Calculated properties

TiWSi2C4 (P3m1), (11-20) slab, 6.3 Å thick film / PET-MAD-S 1.6 (machine-learned potential) / γ_surf: 2.2 J/m²
Pt4IrCo3Si4 (I-42m) / LDA / calculated bandgap energy: 0.0 eV
Al2Pt2FeMnTi2 (P-4m2), Al_Ti^0 defect, 32-atom simulation cell, with respect to the elemental phases / HSE (remark: doubtful: it includes the strain energy of another functional's geometry) / E_form: 0.6 eV
TaZrSi, film, in (001) orientation,, about 7 Å thick, orientation given in the ordered crystal's axes, with titanium in place of the outermost zirconium / LDA / near-Fermi-level density of states (DOS, window half-width ≈ 0.2 eV): 0.752 states/eV per atom
In3Rh2Sc3 (P-62m), Ag_Rh defect, 1 in every 6 substituted / LDA (remark: doubtful: it includes the strain energy of another functional's geometry) / substitutional energy: 1.0 eV
ZnCdMgO3 (P-4m2), Va_O^0 defect (next to 2 Cd and 2 Zn), 48-atom simulation cell, with respect to the elemental phases / vdW-DF-C09 (remark: doubtful: it includes the strain energy of another functional's geometry) / E_form: 3.4 eV
BiLaLi2Se4 (P2/m), Sb_Se defect (next to 2 Bi, 1 La and 3 Li), 1 in every 16 substituted / r2SCAN+D3(BJ) / substitutional energy: 2.4 eV
Hg5CdTe6 (Pm) / PBEsol+D3(BJ) / calculated occupied-unoccupied gap: 0.000 eV
NiAs-type ScTe, W_Sc defect, 25% W doping / TPSS / near-Fermi-level density of states (DOS, window half-width ≈ 0.4 eV): 0.798 states/eV per atom
Hg3MgSeTe3 (R3m) / PET-OMAD-S (machine-learned potential) / K0: 41 GPa
Sn3GeSi2 (I-4m2) / GGA-PBEsol / lattice parameter along the a axis: 4.275 Å / unit-cell parameter c: 18.04 Å
InGeTe3 (P-31m), sheet, 1 layer / r2SCAN+D3(BJ) / me*: 0.42 m_0
Al8As3PSb4 (C2) / SevenNet-0 (machine-learned potential) / aggregate compressional wave velocity VP: 4.945 km s⁻¹ / transverse acoustic velocity vT in polycrystalline form: 2.498 km s⁻¹ / Debye temperature from elastic constants: 281.4 K
Sn2InPdBa (I4mm) / r²SCAN / near-Fermi-level density of states (DOS, window half-width ≈ 0.2 eV): 0.359 states/eV per atom
inverse spinel Co2NiO4 (Imma), Zn_Co defect (6-fold site), 1 in every 8 substituted / GGA-PBEsol (remark: doubtful) / substitutional energy: -0.2 eV
CrPO5 (Cc), Va_O^0 defect (site 2 of 5), 28 atoms/cell / GW (G0W0@r2SCAN) / calculated occupied-unoccupied gap: 1.671 eV
TaNb3P8 (P1) / MACE-MPA-0 (machine-learned potential) / Hill-averaged shear modulus GH: 76.80 GPa / E_VRH: 198.5 GPa / maximum phonon frequency at Γ (simulation cell): 368.0 cm-1 / NbP2–TaP2 mixing energy (C2/m endmembers as reference): -5.256 meV/atom / isotropic Poisson ratio (VRH): 0.292 / aggregate compressional wave velocity VP: 6.521 km s⁻¹
Hg4CdS2Se3 (I-4m2), (100) slab, 8.5 Å thick film / GGA-PBEsol / EA: 4.7 eV
Al2Nb3C (P4132), Tl_Al defect, 1 in every 8 substituted / GGA-PBEsol / substitutional energy: 1.5 eV
VWFe2 (P4/mmm), (110) surface, 5.8 Å film / LDA / near-Fermi-level density of states (DOS, window half-width ≈ 0.2 eV): 1.246 states/eV per atom / spin polarisation near the Fermi level: -8.04 % / largest local spin magnetic moment μ_spin: 0.275 μ_B
Ni2CoFe4Mn (P2/m) / vdW-DF2 (remark: doubtful) / near-Fermi-level density of states (DOS, window half-width ≈ 0.4 eV): 1.257 states/eV per atom / spin polarisation near the Fermi level: 1.55 % / largest local spin magnetic moment μ_spin: 2.103 μ_B
VYO4 (I41/amd) / r²SCAN / me*: 1.19 m_0
AlGaNiO4 (Imma), In_Ga defect, 1 in every 4 substituted / GGA-PBEsol (remark: not the ground state) / total magnetic moment per cell: 8 μ_B / largest local spin magnetic moment μ_spin: 1.550 μ_B
Hf4MoPd (P4/mmm), (110) surface, 4.7 Å film / GGA-PBEsol / γ_surf: 1.9 J/m²
Ga3Ni3CoHf (I212121) / r²SCAN / near-Fermi-level density of states (DOS, window half-width ≈ 0.4 eV): 0.617 states/eV per atom / HfCo4Ga3–HfNi4Ga3 mixing energy (P4/mmm endmembers as reference): 11.99 meV/atom
PdNaKAs2 (Cmcm) / vdW-DF2 / calculated bandgap energy: 0.5 eV
ordered Hf0.5Ti0.5Te2 (P2/m) / SG4 / near-Fermi-level density of states (DOS, window half-width ≈ 0.4 eV): 0.458 states/eV per atom
Ni4PtCoFe6 (Cm) / HSE (remark: doubtful: the cells may be in different spin or electronic states, so their differences needn't come from the stated change) / near-Fermi-level density of states (DOS, window half-width ≈ 0.4 eV): 0.359 states/eV per atom / spin polarisation near the Fermi level: -40.47 % / largest local spin magnetic moment μ_spin: 3.377 μ_B
Pd5Se4 (P21/c) / vdW-DF2 / near-Fermi-level density of states (DOS, window half-width ≈ 0.4 eV): 0.440 states/eV per atom
AlGa3Pt4La2 (P-4m2), Pt_La^0 defect, 30-atom simulation cell, with respect to the elemental phases / GGA-PBEsol / E_form: 3.3 eV
SiP (R-3m) / LDA / volume: 19 Å3/atom; vs observed: SiP (Cmc21): volume = 20.64 Å³/atom (293 K, diffraction)
GaTiMg2 (P4/mmm), Xe_i^0 defect, 32 atoms/cell / r2SCAN+rVV10 / near-Fermi-level density of states (DOS, window half-width ≈ 0.4 eV): 0.548 states/eV per atom